Simulation summary

1. SiTiZn$_2$ in No. 123, (001)-plane biaxial strain: +2%, cell clamped out of plane: HSEsol lowest q = 0 optical phonon frequency ν$_{opt}$ (minus sign if imaginary) 153.4 cm^-1
2. CrZrCN in R3m: HSE06 (remark: not the ground state) lowest q = 0 optical phonon frequency ν$_{opt}$ (minus sign if imaginary) 184.7 cm^-1
3. Ag$_3$As$_2$O$_8$Sc in No. 12: PBEsol lowest q = 0 optical phonon frequency ν$_{opt}$ (minus sign if imaginary) -26.49 cm^-1
4. AgAuPt$_2$Zr$_8$ in No. 139: r2SCAN lowest q = 0 optical phonon frequency ν$_{opt}$ (minus sign if imaginary) 36.25 cm^-1
5. CTa$_2$Te$_2$ in No. 166: LDA lowest q = 0 optical phonon frequency ν$_{opt}$ (minus sign if imaginary) 79.78 cm^-1
6. Ga$_2$HgS$_2$Se$_2$ in No. 5, at 2 gigapascals: r2SCAN lowest q = 0 optical phonon frequency ν$_{opt}$ (minus sign if imaginary) 48.03 cm^-1, ε$_∞$ (isotropic average) 6.891, static refractive index n(0) averaged over directions 2.625
7. NbO$_6$ScSr$_2$ in No. 12, under +2.4% shear between [001] and [010]: PBEsol lowest q = 0 optical phonon frequency ν$_{opt}$ (minus sign if imaginary) 51.26 cm^-1, ε$_∞$ (isotropic average) 4.984, static refractive index n(0) averaged over directions 2.232
8. Ru$_2$YZn$_3$ in No. 65: PBEsol lowest q = 0 optical phonon frequency ν$_{opt}$ (minus sign if imaginary) 32.87 cm^-1
9. Co$_4$NiTa in No. 216: PBEsol lowest q = 0 optical phonon frequency ν$_{opt}$ (minus sign if imaginary) 86.12 cm^-1
10. Mg$_3$BN$_3$ (magnesium boron nitride) in No. 123, under uniaxial strain of +1.2% in the [001] direction: PBEsol lowest q = 0 optical phonon frequency ν$_{opt}$ (minus sign if imaginary) 146.1 cm^-1, mean phonon thermal conductivity κ$_{ph}$ at a temperature of 300 K 15.54 W/m-K, κ$_{ph}$(300 K) perpendicular to the c axis 17.79 W/m-K, orientation-averaged phonon thermal conductivity at 300 K for isotopically pure material 15.98 W/m-K
11. La$_2$Ni$_2$Y in No. 65: r2SCAN lowest q = 0 optical phonon frequency ν$_{opt}$ (minus sign if imaginary) 64.17 cm^-1, EPC constant λ 0.481, mean free path l$_e$ of conduction electrons at 300 K 3.651 nm
12. GeTe$_2$ (germanium ditelluride) in No. 60: vdW-DF3-opt2 lowest q = 0 optical phonon frequency ν$_{opt}$ (minus sign if imaginary) 15.36 cm^-1
13. RuTa$_5$ in No. 65: PBEsol lowest q = 0 optical phonon frequency ν$_{opt}$ (minus sign if imaginary) 104.0 cm^-1
14. Al$_2$GaN$_3$ in No. 156: r2SCAN lowest q = 0 optical phonon frequency ν$_{opt}$ (minus sign if imaginary) 154.4 cm^-1, mean phonon thermal conductivity κ$_{ph}$ at a temperature of 300 K 141.3 W/m-K, κ$_{ph}$(300 K) perpendicular to the c axis 169.4 W/m-K, lattice thermal conductivity κ$_L$ along c at 300 K 84.93 W/m-K, orientation-averaged phonon thermal conductivity at 300 K for isotopically pure material 149.7 W/m-K
15. Co$_3$Ni in No. 221, at 1.5 gigapascals: PET-OMat-S (machine-learned potential) lowest q = 0 optical phonon frequency ν$_{opt}$ (minus sign if imaginary) 179.4 cm^-1
16. RbMg4P2As in P4/mmm: HSE06 lowest q = 0 optical phonon frequency ν$_{opt}$ (minus sign if imaginary) 29.11 cm^-1
17. hexagonal diamond silicon in No. 194, ε$_{biax}$ = -2% in the (11$\bar{2}$0) plane: spline MEAM (force field) lowest q = 0 optical phonon frequency ν$_{opt}$ (minus sign if imaginary) 100.1 cm^-1
18. In$_2$N$_6$Sc$_3$Y in No. 156: HISS lowest q = 0 optical phonon frequency ν$_{opt}$ (minus sign if imaginary) 81.86 cm^-1
19. AlNbO$_4$ (aluminum niobate) in No. 119, ε$_{biax}$ = -1% in the (001) plane: r2SCAN lowest q = 0 optical phonon frequency ν$_{opt}$ (minus sign if imaginary) 187.4 cm^-1, mean phonon thermal conductivity κ$_{ph}$ at a temperature of 300 K 14.77 W/m-K, κ$_{ph}$(300 K) perpendicular to the c axis 17.09 W/m-K, lattice thermal conductivity κ$_L$ along c at 300 K 10.12 W/m-K, orientation-averaged phonon thermal conductivity at 300 K for isotopically pure material 14.77 W/m-K [experiment: unstrained AlNbO4 (C2/m): thermal conductivity = 2 W/(m K) (polycrystal, 90.6% dense, 298 K, laser flash with DSC heat capacity)]
20. Ca$_2$SSe$_2$Sr in No. 71, ε$_{biax}$ = -1.2% in the (001) plane: PET-MAD-S 1.6 (machine-learned potential) lowest q = 0 optical phonon frequency ν$_{opt}$ (minus sign if imaginary) 110.2 cm^-1
21. AlCd$_3$O$_6$Sc in No. 160, at 16 gigapascals: PBEsol lowest q = 0 optical phonon frequency ν$_{opt}$ (minus sign if imaginary) -46.28 cm^-1
22. ordered Cd$_{0.2}$Hg$_{0.4}$Zn$_{0.4}$Te in No. 160: PBEsol lowest q = 0 optical phonon frequency ν$_{opt}$ (minus sign if imaginary) 18.16 cm^-1
23. CoPt$_8$ in No. 139, ε$_{biax}$ = +1.5% in the (001) plane: MEAM (force field) lowest q = 0 optical phonon frequency ν$_{opt}$ (minus sign if imaginary) 90.99 cm^-1
24. Au$_2$BiIn$_2$Sb in No. 115, ε$_{biax}$ = +2% in the (001) plane: HSE06 lowest q = 0 optical phonon frequency ν$_{opt}$ (minus sign if imaginary) 40.45 cm^-1
25. ordered Rb$_{0.5}$Na$_{0.5}$HCl$_2$ in No. 97: r2SCAN lowest q = 0 optical phonon frequency ν$_{opt}$ (minus sign if imaginary) -65.88 cm^-1, ε$_∞$ (isotropic average) 2.485, static refractive index n(0) averaged over directions 1.576, optical birefringence (extraordinary minus ordinary) -0.130
26. BSc$_2$ in No. 164: rVV10 lowest q = 0 optical phonon frequency ν$_{opt}$ (minus sign if imaginary) 159.3 cm^-1
27. CO$_2$ (carbon dioxide) in No. 15: PET-OMAD-S+D3(BJ) (machine-learned potential) lowest q = 0 optical phonon frequency ν$_{opt}$ (minus sign if imaginary) -47.03 cm^-1
28. Bi$_2$O$_2$Se (bismuth oxyselenide) in No. 139: PBEsol lowest q = 0 optical phonon frequency ν$_{opt}$ (minus sign if imaginary) 54.78 cm^-1, mean phonon thermal conductivity κ$_{ph}$ at a temperature of 300 K 2.802 W/m-K, lattice thermal conductivity κ$_L$ along c at 300 K 1.511 W/m-K, orientation-averaged phonon thermal conductivity at 300 K for isotopically pure material 2.822 W/m-K [experiment: thermal conductivity = 1 W/(m K) (polycrystal, 295 K, measured total), thermal conductivity = 0.92 W/(m K) (single crystal, along c, 300 K, frequency-domain thermoreflectance)]
29. GaNiTa in No. 216, (001)-plane biaxial strain: +2%, cell clamped out of plane: r2SCAN lowest q = 0 optical phonon frequency ν$_{opt}$ (minus sign if imaginary) 184.1 cm^-1
30. AgCaP in No. 194: PBEsol lowest q = 0 optical phonon frequency ν$_{opt}$ (minus sign if imaginary) 28.54 cm^-1
31. LuCoSi in P4/nmm: PET-OMat-S (machine-learned potential) lowest q = 0 optical phonon frequency ν$_{opt}$ (minus sign if imaginary) 100.2 cm^-1
32. Hf$_2$N$_2$Se in No. 71: r2SCAN lowest q = 0 optical phonon frequency ν$_{opt}$ (minus sign if imaginary) 55.99 cm^-1, mean phonon thermal conductivity κ$_{ph}$ at a temperature of 300 K 12.44 W/m-K, orientation-averaged phonon thermal conductivity at 300 K for isotopically pure material 12.71 W/m-K